First-principles data

| Formula | Symmetry | System | Method | Remark | Result | lab value |
|---|---|---|---|---|---|---|
| ZrPd₄Te₅Se₅ | P3m1 | - | vdW-DF-cx | - | electronic density of states near the Fermi level (within about 0.4 eV) 0.453 states/eV per atom | - |
| Cu₂PBr | P6̄m2 | pressurized to 2 GPa | optB88-vdW | - | electronic density of states near the Fermi level (within about 0.4 eV) 0.356 states/eV per atom | - |
| AgCuAs₂S₂ | Pmc2₁ | under uniaxial strain of -0.8% in the [100] direction | DFT-PBEsol | - | electronic density of states near the Fermi level (within about 0.4 eV) 0.106 states/eV per atom; E(ε) − E(0) 0.225 meV per atom; stress along the uniaxial loading direction (positive for tension) -0.416 GPa | - |
| Ti₄Ta₄CN₇ | Amm2 | - | DFT-PBEsol | - | electronic density of states near the Fermi level (within about 0.4 eV) 0.404 states/eV per atom | - |
| LiLaBi2O7 | I-4m2 | +5.4% shear strain between [100] and [001] | DFT-r2SCAN | doubtful | electronic density of states near the Fermi level (within about 0.4 eV) 0.079 states/eV per atom | - |
| AuFeOS | Cmme | - | DFT-PBE | - | electronic density of states near the Fermi level (within about 0.4 eV) 0.666 states/eV per atom; maximum spin magnetic moment on a single atom 3.267 Bohr magnetons | - |
| Ti₃MoS₈ | P6̄m2 | using the W₃MoS₈ cell parameters | TPSS | - | electronic density of states near the Fermi level (within about 0.4 eV) 0.266 states/eV per atom | - |
| LaThRu₆B₄ | P6/mmm | under biaxial strain of -1% in the (101̄0) plane | DFT (LDA) | - | electronic density of states near the Fermi level (within about 0.4 eV) 0.714 states/eV per atom | - |
| ordered ThPSe₀.₅S₀.₅ | P2₁/m | - | DFT-r2SCAN | - | electronic density of states near the Fermi level (within about 0.4 eV) 0.220 states/eV per atom | - |
| Fe₃IrPt₃Ni₅ | Pmmm | - | DFT-r2SCAN | - | electronic density of states near the Fermi level (within about 0.4 eV) 0.704 states/eV per atom; spin polarisation near the Fermi level -36.48 %; maximum spin magnetic moment on a single atom 3.313 Bohr magnetons | - |
| CoFe2O4 | Fd-3m | -3% biaxial strain in the (001) plane | DFT-PBE | - | electronic density of states near the Fermi level (within about 0.4 eV) 0.755 states/eV per atom; spin polarisation near the Fermi level -93.46 %; maximum spin magnetic moment on a single atom 2.250 Bohr magnetons | - |
| Sn7C4Ge3 | R3m | at 3 GPa | DFT-PBEsol | - | electronic density of states near the Fermi level (within about 0.4 eV) 0.314 states/eV per atom | - |
| CoNi₄Si₁₀ | I4/mmm | - | DFT (LDA) | - | electronic density of states near the Fermi level (within about 0.4 eV) 0.238 states/eV per atom | - |
| TiV₃O₈ | Cm | - | DFT (LDA) | - | electronic density of states near the Fermi level (within about 0.4 eV) 0.448 states/eV per atom; spin polarisation near the Fermi level 79.04 %; maximum spin magnetic moment on a single atom 1.100 Bohr magnetons | - |
| Ti₁₂In₂TlSn | P6̄m2 | - | optB88-vdW | - | electronic density of states near the Fermi level (within about 0.4 eV) 1.204 states/eV per atom | - |
| Ni2GeSi | Pmm2 | -1.5% uniaxial strain along [100] | DFT-PBEsol | - | electronic density of states near the Fermi level (within about 0.4 eV) 0.288 states/eV per atom; E(ε) − E(0) 0.600 meV per atom; stress along the uniaxial loading direction (positive for tension) -1.365 GPa | - |
| SbB₂As₃ | Cmc2₁ | pressurized to 16 GPa | RPBE | - | electronic density of states near the Fermi level (within about 0.4 eV) 0.175 states/eV per atom | - |
| Nb₂Co₂CuAg | Pmma | shear strain of +3% between the [100] and [010] directions | r2SCAN+rVV10 | - | electronic density of states near the Fermi level (within about 0.4 eV) 0.955 states/eV per atom; spin polarisation near the Fermi level -0.58 %; maximum spin magnetic moment on a single atom 1.668 Bohr magnetons | - |
| TaTi₃Se₈ | P3̄m1 | - | PBE+D3(BJ) | - | electronic density of states near the Fermi level (within about 0.4 eV) 0.376 states/eV per atom | - |
| ordered SnSSe₀.₅Te₀.₅ | P3m1 | under uniaxial strain of -0.5% in the [0001] direction | DFT (LDA) | - | electronic density of states near the Fermi level (within about 0.4 eV) 0.272 states/eV per atom | - |
| ordered W₀.₅Mo₀.₅Ge₀.₅Si₁.₅ | Pm | under biaxial strain of -2% in the (001) plane | DFT-PBEsol | - | electronic density of states near the Fermi level (within about 0.4 eV) 0.166 states/eV per atom; E(ε) − E(0) 17.32 meV per atom; mean in-plane stress (negative in compression) -10.39 GPa | - |
| WCu₉Al₂ | P3̄m1 | pressurized to 2.5 GPa | DFT-r2SCAN | - | electronic density of states near the Fermi level (within about 0.4 eV) 0.304 states/eV per atom | - |
| WMo7N8 | P3m1 | +1% biaxial strain in the (0001) plane, other dimensions held | DFT (LDA) | - | electronic density of states near the Fermi level (within about 0.4 eV) 0.383 states/eV per atom | - |
| TiMn₂ | P6₃/mmc | under biaxial strain of -2% in the (0001) plane | DFT (LDA) | - | electronic density of states near the Fermi level (within about 0.4 eV) 1.209 states/eV per atom; E(ε) − E(0) 10.75 meV per atom; mean in-plane stress (negative in compression) -7.765 GPa | - |
| Ba₄Bi₃ | I4̄3d | - | DFT-PBEsol | doubtful | electronic density of states near the Fermi level (within about 0.4 eV) 0.616 states/eV per atom | - |
| Ge₅SnSiC₅ | Pm | under uniaxial strain of +0.5% in the [010] direction | DFT-r2SCAN | - | electronic density of states near the Fermi level (within about 0.4 eV) 0.122 states/eV per atom | - |
| ZrTaW₂Si₈ | C222 | under uniaxial strain of -3% in the [100] direction, other dimensions fixed | DFT-PBEsol | - | electronic density of states near the Fermi level (within about 0.4 eV) 0.366 states/eV per atom; E(ε) − E(0) 10.15 meV per atom; stress along the uniaxial loading direction (positive for tension) -7.829 GPa | - |
| Hf₂Zr₃VN₆ | P3m1 | - | SCAN | - | electronic density of states near the Fermi level (within about 0.4 eV) 0.352 states/eV per atom | - |
| ferberite (iron tungstate) | P2/c | under uniaxial strain of +1.6% in the [001] direction | BLYP | - | electronic density of states near the Fermi level (within about 0.4 eV) 0.485 states/eV per atom; spin polarisation near the Fermi level -99.82 %; maximum spin magnetic moment on a single atom 3.563 Bohr magnetons | FeWO4 (P2/c): ordered moment = 4.75 μB (for Fe, at 30 K, by neutron diffraction, on a powder) |
| ordered NiP₀.₅As₀.₅ | Amm2 | under uniaxial strain of +3% in the [010] direction | DFT (LDA) | - | electronic density of states near the Fermi level (within about 0.4 eV) 0.561 states/eV per atom | - |
| Hf₄ZrNbN₆ | P3m1 | - | SCAN | - | electronic density of states near the Fermi level (within about 0.4 eV) 0.307 states/eV per atom | - |
| HfCo₆Ge₆ | P6/mmm | - | DFT-r2SCAN | - | electronic density of states near the Fermi level (within about 0.4 eV) 0.598 states/eV per atom | - |